First-principles data

## PtPdS4 (platinum palladium sulfide) [No. 10], freestanding sheet, layer count 2
DFT (LDA) results
remark: doubtful: the gap is so narrow that the bands may be crossed or inverted
computed smallest direct gap: 0.607 eV

## β-Si3N4 [P63/m], (0001) surface, 5.9 Å film
GLLB-SC results
computed smallest direct gap: 4.621 eV
experiment: bulk Si3N4 (c (cubic), Fd-3m): band gap = 4.8 eV

## SiGe(11-20) slab [No. 166], 3.9 Å film with H-terminated surfaces
DFT-PBE results
computed smallest direct gap: 2.213 eV

## TlInS2-II(11-20) slab, 7.7 Å thick film
HSE06@PBE results
computed smallest direct gap: 1.671 eV
experiment: bulk TlInS2 (monoclinic layered, C2/c): smallest direct gap = 2.28 eV (300 K, optical measurements)

## HgP4 (mercury phosphide) [No. 14], (010) surface, 10.4 Å thick film
PBE0@PBE results
computed smallest direct gap: 1.749 eV

## Sc2InN3 (scandium indium nitride) [No. 164]
rev-vdW-DF2 results
computed smallest direct gap: 2.111 eV

## Ga3PAsSb [No. 8]
PBE0@PBE results
computed smallest direct gap: 1.787 eV

## zinc-blende GaN(110) slab, 6.4 Å thick film
DFT-HSE06 results
computed smallest direct gap: 2.799 eV
experiment: bulk GaN (cubic, F-43m): band gap = 3.3 eV

## InGaAlAs3 (indium gallium aluminum arsenide) [No. 156], (11-20) surface, 4.1 Å thick film
HSEsol results
computed smallest direct gap: 2.499 eV

## 2H-WTe2 [P63/mmc], sheet, 2 layers
DFT (LDA) results
computed smallest direct gap: 1.022 eV

## InGaAlP3 (indium gallium aluminum phosphide) [No. 44]
r²SCAN+rVV10 results
computed smallest direct gap: 1.857 eV

## SrPbZrTiO6 [I-4], (100) surface, 5.7 Å film
revPBE results
computed smallest direct gap: 3.322 eV

## SnO2 (tin oxide), slab model of the (010) surface, approximately 12 Å thick
DFT-PBE results
computed smallest direct gap: 1.026 eV

## α-GeSe
DFT-r2SCAN results
computed smallest direct gap: 1.130 eV
experiment: smallest direct gap = 1.21 eV (orthorhombic layered, 300 K, photoreflectance)

## SnSiGe2 [No. 122]
DFT-PBE results
remark: doubtful: the gap is so narrow that the bands may be crossed or inverted
computed smallest direct gap: 0.108 eV

## BaTeS2 [P-421m], (100) surface, 7.2 Å film
HSE06@PBE results
computed smallest direct gap: 2.394 eV